Calculated properties

According to r2SCAN+U, CrFe3O6 (R3) has a maximum atomic magnetic moment μ_max of 3.91 μB, a magnetisation μ_0M of 0.23 T and an energy change from FM to the most stable non-FM ordering of -194 meV per magnetic atom.
According to r2SCAN meta-GGA, VS4 (Cccm) has a maximum atomic magnetic moment μ_max of 1.02 μB, a magnetisation μ_0M of 0.00 T and an energy change from FM to the most stable non-FM ordering of -152.1 meV per magnetic atom.
According to r2SCAN+U, CoAgF3 (P21/m) has a maximum atomic magnetic moment μ_max of 2.62 μB, a magnetisation μ_0M of 0.00 T and an energy change from FM to the most stable non-FM ordering of -8 meV per magnetic atom.
Experimentally, CrPSe3 (C2/m) has an ordered moment of 3.2 μB (for Cr, 25 K, neutron powder diffraction). At the r2SCAN+rVV10 level, CrPSe3 (P-1) shows a maximum atomic magnetic moment μ_max of 2.86 μB and a magnetisation μ_0M of 0.32 T.
At the DFT (PBE) level, Cs2LiGdBr6 (Fm-3m) shows a maximum atomic magnetic moment μ_max of 6.89 μB, a magnetisation μ_0M of 0.23 T and an energy change from FM to the most stable non-FM ordering of 0.0 meV per magnetic atom.
At the r2SCAN meta-GGA level, Ga2Co3Nb2 (R3m) shows a maximum atomic magnetic moment μ_max of 1.36 μB, a magnetisation μ_0M of 0.00 T, a spin polarization ratio at the Fermi energy (absolute value) of 0.0 % and an energy change from FM to the most stable non-FM ordering of -17 meV per magnetic atom.
At the r2SCAN+U level, Fe2BaSi2O8 (P-3) shows a maximum atomic magnetic moment μ_max of 3.77 μB, a magnetisation μ_0M of 0.00 T and an energy change from FM to the most stable non-FM ordering of -4 meV per magnetic atom.
At the r2SCAN+U level, CrLuF6 (Fm-3m) shows a maximum atomic magnetic moment μ_max of 2.41 μB, a magnetisation μ_0M of 0.00 T and an energy change from FM to the most stable non-FM ordering of -1 meV per magnetic atom.
According to r2SCAN+U, KCoMnF7 (C2/c) has a maximum atomic magnetic moment μ_max of 3.21 μB, a magnetisation μ_0M of 0.00 T and an energy change from FM to the most stable non-FM ordering of -81 meV per magnetic atom.
At the DFT (PBE) level, TiGdNaO4 (P4/nmm) shows a maximum atomic magnetic moment μ_max of 6.77 μB, a magnetisation μ_0M of 0.00 T and an energy change from FM to the most stable non-FM ordering of -4 meV per magnetic atom.
At the r2SCAN+U+rVV10 level, CoNiK2Cl6 (P-3m1) shows a maximum atomic magnetic moment μ_max of 2.65 μB, a magnetisation μ_0M of 0.00 T and an energy change from FM to the most stable non-FM ordering of -2 meV per magnetic atom.
According to r2SCAN+U, TiCu2F8 (P-1) has a maximum atomic magnetic moment μ_max of 0.75 μB, a magnetisation μ_0M of 0.00 T and an energy change from FM to the most stable non-FM ordering of -12.2 meV per magnetic atom.